First-principles data

| Compound | Symmetry | System | measured | Functional | Remark | Result |
|---|---|---|---|---|---|---|
| Hf$_{5}$B$_{6}$ | Cmmm, orthorhombic | - | - | DFT-r2SCAN | - | ΔE$_{f}$ -0.87 eV atom⁻¹ |
| Ca$_{2}$VO$_{3}$ | P$\bar{3}$m1, trigonal | temperature: 300, grain: 20, mass of: Ca, mass: 24.3 | - | Boltzmann equation in r2SCAN+U, with Ca's mass set to 24.3 | without scattering by spins | lattice thermal conductivity along the b axis at 300 K (BTE, r2SCAN+U) with the atomic mass of one element modified 32.12 W m-1 K-1; c-axis lattice thermal conductivity at 300 K from the Boltzmann transport equation in r2SCAN+U with the atomic mass of one element modified 20.29 W m-1 K-1; orientation-averaged lattice thermal conductivity κ$_{lat}$ with boundary scattering in 20 nm grains and a modified mass for one element (r²SCAN+U, BTE, T = 300 K) 10.71 W m-1 K-1 |
| Cs2Te5 | Cmcm | (130) surface | - | DFT-r2SCAN | - | surface energy γ 0.15 J m-2 |
| SrAu$_{3}$Ga$_{4}$ | P4/mmm, tetragonal | - | - | the Boltzmann equation for a metal (on r2SCAN's electron-phonon coupling, with PBEsol's spin-orbit correction) | - | electron mean free path at 300 K 6.78 nm; intrinsic (phonon-limited) resistivity ρ$_{e}$-ph at T = 300 K (r²SCAN plus SOC correction, if any) 21.15 uOhm cm; r2SCAN square-wire resistivity ρ (w = 8 nm, T = 300 K, any SOC correction included) 27.4 uOhm cm; electron transport relaxation time τ$_{tr}$ at 300 K (Drude model, r2SCAN, incl. any SOC correction) 7.2 fs; ratio of worst-direction to best-direction resistivity in r2SCAN, after any SOC correction 2.60; electrical resistivity due to phonon scattering at 300 K in the direction of highest conductivity (r²SCAN plus any spin-orbit coupling correction) 16.81 uOhm cm |
| Sc$_{2}$BiSe | P6$_{3}$/mmc, hexagonal | spin-orbit: if heavy | - | Eliashberg theory (on r2SCAN's linear response, with PBEsol's spin-orbit correction) | - | T$_{c}$ (isotropic Migdal–Eliashberg) 0.0 K; r2SCAN superconducting critical temperature from the anisotropic Eliashberg equations with any spin–orbit coupling (SOC) correction applied 0.0 K; electron-phonon coupling strength 0.29; Allen-Dynes logarithmic average frequency ω$_{ln}$ (r2SCAN, any SOC correction included) 17.9 meV; Sommerfeld constant from r2SCAN with any spin-orbit coupling correction included 6.89 mJ/(mol K²); λ × mean-squared phonon energy from r2SCAN (SOC correction included, if any) 118 meV² |
| B2 LaZn | - | - | volume = 26.37 Å³/atom (diffraction) | r2SCAN+rVV10 | - | cell volume per atom 26.0 Å³ per atom |
| TiTe$_{3}$ | P2$_{1}$/m, monoclinic | - | - | the bands' velocities (r2SCAN, with PBEsol's spin-orbit correction) | - | ħω_p (r2SCAN, incl. any SOC correction) 3.04 eV |
| rutile SnO2 | P42/mnm | gap: G0W0, wavelength: 193, thickness: 500 | refractive index = 1.997 (tetragonal, 293 K), size of the birefringence = 0.097 (cassiterite (rutile), at 589 nm) | an independent-particle absorption spectrum (r2SCAN, shifted to G0W0's gap) | - | computed energy of the absorption threshold above the fundamental gap 0.78 eV; refractive index at a wavelength of 193 nm 2.13; birefringence at a wavelength of 193 nm 0.240 |
| NaInSn$_{2}$ | P2$_{1}$2$_{1}$2$_{1}$, orthorhombic | - | - | Boltzmann equation in r2SCAN | - | r2SCAN BTE coherent share of κ$_{lat}$ at 300 K 15.58 %; ratio of the largest to the smallest principal lattice thermal conductivity at 300 K calculated with r2SCAN 1.42; lattice thermal conductivity along the least conductive direction at 300 K (r2SCAN) 0.74 W m-1 K-1; mean relative phonon linewidth at 300 K (r2SCAN) 4.2 %; r2SCAN BTE lattice thermal conductivity at 300 K, averaged over x, y and z 0.85 W m-1 K-1 |
| NiPdGe | P4/nmm, tetragonal | - | - | DFT-r2SCAN | - | 300 K resistivity of 8-nm-wide square nanowires calculated with the r²SCAN functional 47.7 uOhm cm |
| BaSrMo$_{2}$O$_{6}$ | P4/mmm, tetragonal | - | - | DFT-r2SCAN | - | theoretical density 6.55 g/cm3; energy relative to the most stable decomposition products -1 meV/atom; cohesive energy E$_{c}$ 5.85 eV atom⁻¹; electronic DOS g(E$_{F}$) 0.29 per eV per atom |
| ScHfSn | P4/nmm, tetragonal | - | - | DFT-PBEsol | - | bulk modulus K 89 GPa |
| MgGa$_{2}$GeN$_{4}$ | I$\bar{4}$2m, tetragonal | - | - | DFT-HSE06 | - | computed minimum direct band gap 3.45 eV; computed E$_{g}$^SOC 3.44 eV; theoretical density 5.27 g/cm3; energy relative to the most stable decomposition products 26 meV/atom |
| Sr3Ga4O9 | Cmm2 | - | - | DFT-HSE06 | - | cell volume per atom 14.6 Å³ per atom |
| Zr3GeO | Cmcm | - | - | DFT-r2SCAN | - | λ × mean-squared phonon energy from r2SCAN (SOC correction included, if any) 247 meV²; Allen-Dynes logarithmic average frequency ω$_{ln}$ (r2SCAN, any SOC correction included) 20.9 meV |
| Ni$_{6}$H | P$\bar{3}$m1, trigonal | - | - | DFT-r2SCAN | - | ΔE$_{f}$ 0.03 eV atom⁻¹ |